Simulation summary

PET-OMat-S (machine-learned potential) run on HfCrCN (P3m1) finished: isotropic shear modulus μ (Hill approximation) = 183.1 GPa, isotropic Young's modulus in the Voigt–Reuss–Hill (VRH) scheme = 454.3 GPa, C11 = 516.7 GPa, C12 = 147.1 GPa, C13 = 161.3 GPa, C33 = 676.6 GPa
PBEsol run on La2Ge (P63/mmc) finished: ρ = 7.176 g cm⁻³, average nearest-neighbor distance = 3.151 Å, a-axis length = 5.293 Å, unit-cell parameter c = 6.683 Å, average first-shell bond length around the La site = 3.391 Å
PBE run on TiNbRu2 (P4/mmm), +1% biaxial strain parallel to (001) finished: N(E) within ~0.2 eV of E_F = 0.969 states/eV per atom, average Fermi velocity = 3.244 10⁵ m/s, elastic strain energy = 2.164 meV atom⁻¹, mean in-plane stress (negative in compression) = 2.463 GPa
r2SCAN run on PtPd2NiGe4 (Pm), -4.5% biaxial strain parallel to (001) finished: N(E) within ~0.2 eV of E_F = 0.351 states/eV per atom, elastic strain energy = 45.15 meV atom⁻¹, mean in-plane stress (negative in compression) = -10.36 GPa
PET-OMAD-S+D3(BJ) (machine-learned potential) run on Ruddlesden-Popper Ba2ZrO4 (I4/mmm), -3% uniaxial strain along [110] finished: elastic strain energy = 7.798 meV atom⁻¹, uniaxial stress σ (positive in tension) = -5.199 GPa
MACE-MPA-0 (machine-learned potential) run on Pb2Ge5Si5 (P3m1) finished: ΔE_f = 0.19 eV per atom
MACE-MPA-0 (machine-learned potential) run on MgZnO2 (Cm), at 3 GPa finished: cell volume per atom = 12.0 Å³/atom
r2SCAN run on SbI3, 2D sheet, biaxial in-plane strain ε = -0.8% finished: elastic strain energy = 0.537 meV atom⁻¹, average in-plane stress (tensile positive) = -0.163 N/m
PBEsol run on CsTlCl3 (Fm-3m), -1% uniaxial strain along [110] finished: elastic strain energy = 0.091 meV atom⁻¹, uniaxial stress σ (positive in tension) = -0.072 GPa
PBEsol run on Ni3Ag3Bi2 (Pm), at the lattice parameters of Ni3Ag3Sn2 finished: average nearest-neighbor distance = 2.592 Å, average nearest-neighbor distance at the 11-coordinate Bi site = 2.794 Å
revPBE run on BaSrTi2O6 (P4/mmm) finished: theoretical band gap = 1.76 eV [experimental value: Ba0.5Sr0.5TiO3 (alloy, Pm-3m): optical gap 3.2 eV (film, spin-coated at 8000 rpm on Si(100), annealed 850 C, reflectance Tauc plot)]
PBEsol run on L12 TiAl3 (Pm-3m) finished: ΔE_f = -0.38 eV per atom [experimental value: TiAl3 (DO22, I4/mmm): formation enthalpy -146.4 kJ/mol (298 K)]
PBE run on MgZnTe2 (Cm) finished: ΔE_f = -0.70 eV per atom
RPBE run on Cu2Al2SSe3 (C2) finished: theoretical direct gap E_g,dir = 1.131 eV
PET-OMat-S (machine-learned potential) run on TaNbTe5 (Pm) finished: ΔE_f = -0.03 eV per atom
PET-OMat-S+D3(BJ) (machine-learned potential) run on Sc3In2N5 (C2/m), -1.5% uniaxial strain along [001] finished: elastic strain energy = 2.591 meV atom⁻¹, uniaxial stress σ (positive in tension) = -4.754 GPa
PBE run on Ga2Al3 (C2/m), -3.6% biaxial strain parallel to (001), zero out-of-plane strain (remark: doubtful) finished: elastic strain energy = 22.85 meV atom⁻¹
PBEsol run on MgTiO3 (R-3), at the lattice parameters of CdTiO3 (remark: doubtful) finished: orientationally averaged effective hole mass (harmonic average) = 2.678 m_0
PBE run on TiBiFe2O6 (R3), [11-20], [0001] shear strain component = +1.12% (remark: not the ground state) finished: theoretical band gap = 0.00 eV
PBE run on Ba2ZrTiO6 (P4mm), started as Cm finished: ρ = 5.947 g cm⁻³, average nearest-neighbor distance = 2.154 Å, a-axis length = 5.797 Å, unit-cell parameter c = 4.235 Å, shortest distance between titanium and a neighbouring atom = 1.806 Å
PBE+D3(BJ) run on wurtzite AlAs finished: lowest optical phonon frequency at Γ (imaginary shown as negative) = 66.83 cm⁻¹
PBEsol run on HfZrTi2O8 (Pmm2), +2.4% uniaxial strain along [001] finished: elastic strain energy = 2.822 meV atom⁻¹, uniaxial stress σ (positive in tension) = 3.006 GPa
PBE run on Ag2Ni3Sn2 (C2/m), +1.5% strain along the [010] axis, no transverse cell relaxation finished: theoretical band gap = 0.00 eV
PBE run on ZrTiTe4, 2D sheet finished: work function Φ = 4.90 eV
PBEsol run on CaPbTi2S6 (P4/mmm) finished: ΔE_f = -1.12 eV per atom
PBE run on omega-phase Ti (remark: doubtful: it includes the strain energy of another functional's geometry) finished: E − E_hcp = -5.40 meV atom⁻¹
SevenNet-0 (machine-learned potential) run on SnGeSb4Te8 (Cm) finished: lowest optical phonon frequency at Γ (imaginary shown as negative) = -58.44 cm⁻¹
PBE run on InAlBi2 (P-4m2) finished: cell volume per atom = 36.6 Å³/atom
Stillinger-Weber (force field) run on ZnCd5Te6 (P31m), +2% biaxial strain parallel to (0001), zero out-of-plane strain finished: elastic strain energy = 8.431 meV atom⁻¹, mean in-plane stress (negative in compression) = 1.995 GPa
PBEsol run on NiFe (R-3m), under uniaxial strain of +2% in the [11-20] direction finished: net magnetic moment μ = 1.55 μ_B/atom [experimental value: unstrained Fe0.5Ni0.5 (alloy, Fm-3m): saturation moment per atom 1.69 μB (experimental value quoted from Swartzendruber et al.)]
PBEsol run on KCrO2 (C2/m), -2% biaxial strain parallel to (100) finished: net magnetic moment μ = 0.00 μ_B/atom
PBE+D3(BJ) run on berndtite (SnS2) (P-3m1), +1.6% biaxial strain parallel to (0001), zero out-of-plane strain finished: theoretical band gap = 1.13 eV [experimental value: unstrained SnS2 (P-3m1): band gap 2.28 eV (single crystal, XPS and inverse photoemission)]